## Pb2LaNbS2O4 [Pmm2, #25]
PBE results
remark: doubtful: it includes the strain energy of another functional's geometry
energy of mixing from Pb2LaNbO6 and Pb2LaNbS6 in the Pmm2 structure: 148.4 meV/atom

## BaSrRh4Ge4(010) slab [C2/m, #12], 8.4 Å film
PBE results
remark: doubtful: it includes the strain energy of another functional's geometry
surface energy: 1.12 J/m2

## willemite-II silicon nitride [I-43d, #220], oxygen-for-nitrogen substitution, 1 in 16
r²SCAN results
lattice constant a: 6.459 Å
mean distance from the doped site to its 3 nearest neighbours: 1.817 Å
change in volume per atom: 0.798 %

## Fe3Ga, (111)-oriented film, about 8 Å thick
PBE results
density of states within about 0.2 eV of the Fermi level: 0.923 states/eV per atom
spin polarisation near the Fermi level: -50.72 %
largest spin moment on one atom: 2.540 μB

## Cd2Bi2O4BrCl [Pm, #6]
MACE-MPA-0+D3(BJ) (machine-learned potential) results
transverse speed of sound in a polycrystal: 1.683 km/s
elastic Debye temperature: 208.3 K

## baddeleyite (zirconia), (010) slab, 5.2 Å film
r²SCAN results
remark: doubtful: it includes the strain energy of another functional's geometry
surface energy: 2.48 J/m2
lab value: ZrO2 (monoclinic, P21/c): mean surface energy = 2.9 J/m² (surface enthalpy, hydrated surface, averaged over facets, calorimetry on nanoparticles)

## RuAl2(100) slab [I4/mmm, #139], 9.4 Å film
RPBE results
work function: 3.94 eV

## Th5Bi3 [P63/mcm, #193]
r²SCAN results
lattice constant a: 9.576 Å
lattice constant c: 6.494 Å

## wurtzite gallium phosphide(11-20) slab [P63mc, #186], 7.7 Å film
HSE06@PBE results
calculated smallest direct gap: 2.580 eV
lab value: GaP (P63mc): band gap = 2.19 eV (nanostructure, film, 10 K, photoluminescence excitation)

## B2CSe, two-dimensional structure
PBEsol results
remark: doubtful
electron affinity: 3.86 eV

## gray arsenic(11-20) slab [R-3m, #166], 9.5 Å film
vdW-DF2 results
work function: 4.89 eV
lab value: As (R-3m): work function = 4.79 eV (photoelectric)

## ε-gallium selenide, two-dimensional structure, 3 layers
HSE06@PBE results
calculated band gap: 1.95 eV
lab value: GaSe (trilayer, P-6m2): band gap = 2.3 eV (few layers, film, 3 layers, scanning tunnelling spectroscopy)

## W3Ge2Si4 [C2/m, #12]
MACE-MPA-0 (machine-learned potential) results
formation energy: -0.21 eV/atom

## Ga2Al2N3As [P3m1, #156], cadmium-for-gallium substitution (4-fold site), 1 in 8
PBE results
density of states within about 0.4 eV of the Fermi level: 0.080 states/eV per atom

## B3NP2(100) slab [Imm2, #44], 9.0 Å film
PBEsol results
electron affinity: 4.66 eV

## alpha-tin(110) slab, 18.8 Å film, hydrogen-capped
WC results
surface energy relative to the bulk and H2 molecules: 0.398 J/m²